Calculated properties

PBE+D3(BJ) run on ordered Hf0.5Zr0.5TaSe4 (P2/m) finished: ⟨dNN⟩ (Se site, 3-fold coordination) = 2.635 Å
r2SCAN+SOC run on Ti2BiLiO6 (R3), -1% biaxial strain in the (0001) plane (remark: doubtful) finished: hole eff. mass (directional harmonic avg.) = 2.209 m_0
HSEsol run on AlY2ScO6 (P-6m2) finished: calculated minimum direct band gap = 4.772 eV
r2SCAN run on VCuBr2F (P2/m) finished: mean atomic volume = 20.5 A^3/atom
r2SCAN run on ordered Hf0.5Ti0.5SeTe, freestanding sheet, on the lattice of HfZrSe2Te2 (remark: doubtful) finished: DOS near EF (about ±0.2 eV) = 0.161 states/eV per atom
revPBE run on AlYIn2N4 (Cm) finished: electron effective mass = 0.15 m_0
PBEsol run on Al2SbBi (R3m) finished: hole eff. mass (directional harmonic avg.) = 0.075 m_0
LDA run on hexagonal diamond elemental silicon, +0.8% uniaxial strain along [0001] finished: mean atomic volume = 19.8 A^3/atom [measured: unstrained Si (Fd-3m): volume 20.02 Å³/atom (diffraction)]
PBE0@PBE run on ordered GeSe0.5Te0.5, freestanding sheet, -2% uniaxial strain in its plane, at right angles to a shortest lattice vector finished: ionization potential = 4.71 eV
r2SCAN run on SnMgGe2N4 (Cm), at 5 GPa finished: mean atomic volume = 12.9 A^3/atom
PET-OMat-S (machine-learned potential) run on NiPt3Si4 (P2_1/m) finished: incompressibility = 171 GPa
PBEsol run on NbMo2TiSi4 (Pmm2) finished: ΔEf = -0.40 eV atom⁻¹